Compound	Symmetry	System	Method	Remark	Result	observed
CdN₂Si	I4̄2d, tetragonal	pressure: 15 GPa	DFT-r2SCAN	without LO-TO splitting	highest-frequency Γ mode without LO–TO splitting 991 1/cm	-
BiBrCa₄Te₂	I4/mmm, tetragonal	-	HSEsol	-	calculated band gap E_g 1.67 eV	-
AuCsMgSe₂	Cmme, orthorhombic	-	r²SCAN+SOC	doubtful	directional harmonic mean hole mass ⟨1/m_h*⟩⁻¹ 0.598 m_0	-
MgPtTe	F4̄3m, cubic	-	DFT-PBEsol	without LO-TO splitting	highest-frequency Γ mode without LO–TO splitting 227 1/cm	-
Pb₃S₂Se	Immm, orthorhombic	-	MS1	doubtful	conduction-band effective mass 0.16 m_0	-
HfMoTi₂	Immm, orthorhombic	-	MACE-MPA-0 (machine-learned potential)	-	heat of formation -0.08 eV atom⁻¹	-
BiIn₄P₃	P4̄3m, cubic	-	BLYP	-	heat of formation -0.18 eV atom⁻¹	-
wurtzite CdTe	P63mc	-	DFT-PBEsol	-	cell volume per atom 34.4 A^3/atom	CdTe (F-43m): volume 34.01 Å³/atom (diffraction)
Ir₂VZn	P4/mmm, tetragonal	under biaxial strain of +2% in the (001) plane, other dimensions fixed	DFT-PBEsol	without LO-TO splitting	highest-frequency Γ mode without LO–TO splitting 281 1/cm	-
D022 TiAl3	I4/mmm	-	DFT-r2SCAN	-	a 3.821 angstrom; c-axis lattice parameter 8.562 angstrom; D_calc 3.422 g cm⁻³; average nearest-neighbor distance 2.702 angstrom; smallest separation between any aluminum atom and another atom 2.702 angstrom	a = 3.83, c = 8.57 Å (D022), density 3.371 g/cm³ (X-ray density)
Ag₃CuNi	Cm, monoclinic	-	MACE-MPA-0 (machine-learned potential)	without LO-TO splitting	highest-frequency Γ mode without LO–TO splitting 177 1/cm	-
Sc2Se3	Pnma	+4.5% biaxial strain in the (001) plane, other dimensions held	DFT-r2SCAN	without LO-TO splitting	highest-frequency Γ mode without LO–TO splitting 255 1/cm	-
AlN₂Sc	C2/m, monoclinic	-	DFT-r2SCAN	-	cell volume per atom 9.9 A^3/atom	-
Ta5NbSi2	P-4m2	-	r²SCAN+D3(BJ)-ATM+SOC	-	cell volume per atom 16.4 A^3/atom	-
In₂O₆SiZn	R3, rhombohedral	-	MACE-MPA-0 (machine-learned potential)	-	single-crystal elastic constant C44 39.93 GPa; isotropic Poisson ratio (VRH) 0.265; aggregate compressional wave velocity V_P 5.230 km s⁻¹; S-wave velocity of the polycrystalline material 2.955 km s⁻¹; θ_D^el 439.1 K	-
Cu₃NbSe₃Te	R3m, rhombohedral	-	DFT-PBEsol	-	heat of formation -0.43 eV atom⁻¹	-
BiO₂PPd₂Y₂	P4mm, tetragonal	-	DFT-r2SCAN	-	cell volume per atom 18.6 A^3/atom	-
Hf₂O₅SZn₂	P1, triclinic	-	DFT-r2SCAN	-	heat of formation -2.57 eV atom⁻¹	-
As₄MgPb₂Zn	I4̄, tetragonal	-	PET-OMat-S (machine-learned potential)	-	frequency of the lowest Γ-point optical mode (negative values denote imaginary frequencies) 44.94 1/cm	-
H₂TeZr	R3̄m, rhombohedral	-	rVV10	-	frequency of the lowest Γ-point optical mode (negative values denote imaginary frequencies) 43.24 1/cm	-
B₂Cu₂STe₃	C2, monoclinic	-	PET-MAD-S 1.6 (machine-learned potential)	-	cell volume per atom 19.6 A^3/atom	-
AgBaCaIrN	Imma, orthorhombic	-	DFT-r2SCAN	-	cell volume per atom 22.4 A^3/atom	-
BaSiO3	R-3m	-1.2% biaxial strain in the (11-20) plane	DFT-HSE06	-	calculated band gap E_g 5.47 eV	-
Hf2Mo2C3N	Pmmm	-	MS-PBEl	-	calculated band gap E_g 0.00 eV	-
As₄Ga₄InP	R3m, rhombohedral	-	PBEsol+D3	doubtful: it includes the strain energy of another functional's geometry	heat of formation -0.29 eV atom⁻¹	-
CaGeSr	F4̄3m, cubic	-	DFT-r2SCAN	-	conduction-band effective mass 0.52 m_0	-
STeW	C2/m, monoclinic	-	PBEsol+SOC	-	calculated band gap E_g 0.00 eV	-
AlCInTi₂	P4/mmm, tetragonal	-	DFT (LDA)	-	cell volume per atom 14.1 A^3/atom	-
Mg₂Ni₂Y	I4/mmm, tetragonal	-	DFT-PBEsol	-	cell volume per atom 17.9 A^3/atom	-
BaInLiSb₂	I4̄m2, tetragonal	-	DFT-PBEsol	-	heat of formation -0.68 eV atom⁻¹	-
CdI2-type zirconium ditelluride	-	+1% uniaxial strain parallel to [112̄0]	HSE06+D3(BJ)	without LO-TO splitting	highest-frequency Γ mode without LO–TO splitting 240 1/cm	-
Ge₃S₅Te	P31m, trigonal	-	DFT-HSE06	-	calculated lowest direct bandgap 1.165 eV	-